LiAg2TaSe4 (I-4), -4.5% uniaxial strain along [100]
functional: SCAN0
calculated E_g: 2.88 eV

Cu4SnTe6Zr (Cm, no. 8)
functional: revM11
calculated E_g: 4.54 eV

Cl6Cs2NaTi (Fm-3m, no. 225), at 6 GPa
functional: optB88-vdW
calculated E_g: 0.00 eV

nitrogen (C2/c, no. 15)
functional: r²SCAN+D3(BJ)
calculated E_g: 7.74 eV
measured: N2 (Pa-3): optical gap 8.5 eV (film, 6 K, VUV absorption)